According to PET-OMat-S+D3(BJ) (machine-learned potential), ordered Sc<sub>2</sub>S<sub>1.5</sub>Te<sub>1.5</sub> [#8] has a mean atomic volume of 24 Å³ per atom.

At the MACE-MPA-0 (machine-learned potential) level, Ni<sub>7</sub>Pd<sub>2</sub>Fe<sub>2</sub>Mn [#25] (remark: without LO-TO splitting) shows a highest-frequency Γ mode without LO–TO splitting of 251 1/cm.

At the mBJ level, V<sub>2</sub>MnBaK<sub>2</sub>O<sub>8</sub> [#164] (ε<sub>biax</sub> = -1% in the (11-20) plane) shows a maximum spin magnetic moment on a single atom of 4.449 Bohr magnetons.

At the PET-OMat-S (machine-learned potential) level, an atomically thin sheet of ordered CdS<sub>0.5</sub>Se<sub>0.5</sub> shows a heat of formation of -0.4 eV per atom.

Measurements on PtFe3 (Cu3Au (L1_2) type, ordered, Pm-3m) find a saturation moment per atom of 2.2 μB (extrapolated to 0 K, magnetization). According to r2SCAN meta-GGA, PtFe<sub>3</sub> [#123] has a magnetic moment per atom of 2.3 μB per atom.

According to HSE06 hybrid DFT, HfCr2TiN2 [Pm] (remark: doubtful) has a theoretical energy gap of 0.0 eV.

According to PET-OMat-S (machine-learned potential), Co<sub>4</sub>Ag [#87] ((001) plane strained biaxially by +3%, remaining dimensions unchanged) has a strain energy E<sub>s</sub> of 21.10 meV per atom and an average in-plane stress (σ<sub>xx</sub> + σ<sub>yy</sub>)/2 (tensile > 0) of 8.435 GPa.

According to rMS-RPBEl, MnAgTe<sub>2</sub> [#8] has a theoretical energy gap of 0.0 eV.

According to MACE-MPA-0 (machine-learned potential), CrTa<sub>2</sub> [#139] (uniaxially strained by -0.5% along [110]) has a mean atomic volume of 16 Å³ per atom.

According to DFT (PBEsol), Rh4NiAgAl6 [C2/m] has a softest optical mode frequency at q = 0 (negative if unstable) of 66.24 1/cm.

At the HSE06 hybrid DFT level, Li3TaSe4 [I-42m] shows a theoretical energy gap of 3.2 eV.

According to DFT-LDA, CdPd<sub>2</sub>MgSr [#119] has a DOS within ~0.2 eV of E<sub>F</sub> of 0.374 states/eV per atom.

According to HSEsol, CeK<sub>3</sub>As<sub>2</sub>S<sub>8</sub> [#14] has a theoretical energy gap of 2.4 eV.

According to DFT (PBEsol), Nb<sub>3</sub>TiTa<sub>2</sub>C<sub>6</sub> [#156] has a DOS within ~0.4 eV of E<sub>F</sub> of 0.445 states/eV per atom.

At the DFT-LDA level, V<sub>2</sub>CuSe<sub>4</sub> [#12] shows a DOS within ~0.2 eV of E<sub>F</sub> of 0.757 states/eV per atom.

At the HSE06 hybrid DFT level, GaAl4P4As [I-4] shows a theoretical energy gap of 2.3 eV.

According to WC, PdNiSrSi [#164] has a DOS within ~0.2 eV of E<sub>F</sub> of 0.560 states/eV per atom.

When unstrained TaLaO4 (Pbca) is measured, the volume is 13.66 Å³/atom (diffraction). According to r2SCAN+SOC, TaLaO<sub>4</sub> [#61] (ε<sub>biax</sub> = +1.2% in the (001) plane) has a mean atomic volume of 14 Å³ per atom.

At the HSE06 hybrid DFT level, AlGa<sub>2</sub>As<sub>3</sub> [#36] (uniaxially strained by -1.5% along [100]) shows a theoretical direct gap E<sub>g</sub>,dir of 1.775 eV, a strain energy E<sub>s</sub> of 2.123 meV per atom and an axial stress under uniaxial loading (tensile positive) of -1.914 GPa.

According to PBEsol+DMFT, NiCo [#221] has a largest long-lived d-shell local moment in the paramagnetic state of 1.594 Bohr magnetons and a largest instantaneous d-electron local moment of 1.848 Bohr magnetons.

According to HSE06 hybrid DFT, AgCuZn4 [C2/m] (-1.5% biaxial strain in the (100) plane) (remark: doubtful: it relaxed to a cell whose proportions differ from the given one's by over 8%) has a DOS within ~0.2 eV of E<sub>F</sub> of 0.185 states/eV per atom, a strain energy E<sub>s</sub> of 2.098 meV per atom and an average in-plane stress (σ<sub>xx</sub> + σ<sub>yy</sub>)/2 (tensile > 0) of -1.387 GPa.

At the r2SCAN meta-GGA level, Hg<sub>4</sub>BeS<sub>5</sub> [#156] shows a mean atomic volume of 24 Å³ per atom.

According to TASK, MgMoN2 [P63/mmc] (+1% uniaxial strain along [11-20], other dimensions held) has a CBM effective mass of 0.56 m0.

At the HSE06 hybrid DFT level, ordered ZnSn<sub>0.5</sub>Si<sub>0.5</sub>As<sub>2</sub> [#121] shows a theoretical direct gap E<sub>g</sub>,dir of 0.786 eV.

According to PBEsol+DMFT, MnCoNbSi2 [I-4m2] (on the lattice of MnCoZrSi2) has a largest long-lived d-shell local moment in the paramagnetic state of 1.550 Bohr magnetons, a largest instantaneous d-electron local moment of 2.317 Bohr magnetons and a quasi-particle mass in units of the bare band mass of 2.918.

At the r2SCAN meta-GGA level, Cu<sub>6</sub>Ba<sub>3</sub>SiGe<sub>2</sub> [#12] (ε<sub>biax</sub> = +1.5% in the (001) plane) shows a unit cell dimension a of 7.419 Å, a unit-cell parameter b of 12.85 Å, a length of lattice vector c of 6.135 Å, a crystallographic density D<sub>x</sub> of 5.999 g cm⁻³, a mean NN distance of 2.637 Å and a shortest center-to-vertex distance in the Ba coordination polyhedron of 3.138 Å.

At the r2SCAN meta-GGA level, Ga<sub>2</sub>Ca<sub>2</sub>O<sub>5</sub> [#46] (uniaxially strained by +1.2% along [010]) shows a longest center-to-vertex distance in the Ga coordination polyhedron of 2.094 Å and an average transverse strain of -0.376 %.

Experiment gives TaNaO3 (perovskite, Pnma) a band gap of 4.0 eV (approximate). According to DD-r2SCANH, cubic TaNaO<sub>3</sub> [#221] has a theoretical energy gap of 4.3 eV.

At the DFT (PBEsol) level, In<sub>3</sub>Te<sub>2</sub>S<sub>2</sub> [#12] shows a mean atomic volume of 26 Å³ per atom.

At the PBEsol+DMFT level, Ni<sub>8</sub>Pt<sub>2</sub>Co [#12] (ε<sub>biax</sub> = -0.5% in the (010) plane) shows a largest long-lived d-shell local moment in the paramagnetic state of 1.453 Bohr magnetons, a largest instantaneous d-electron local moment of 1.820 Bohr magnetons and a quasi-particle mass in units of the bare band mass of 2.541.

According to HSE06+D3, ordered Zr<sub>0.5</sub>Ti<sub>0.5</sub>S<sub>2</sub> [#10] (ε<sub>biax</sub> = +3% in the (100) plane) has a longest center-to-vertex distance in the Ti coordination polyhedron of 2.462 Å and a lattice strain Δd/d<sub>0</sub> of the (100) planes of -1.098 %.

At the LDA+SOC level, ordered Cs<sub>0.5</sub>K<sub>0.5</sub>CaAs [#99] shows a K<sub>0</sub> of 26 GPa.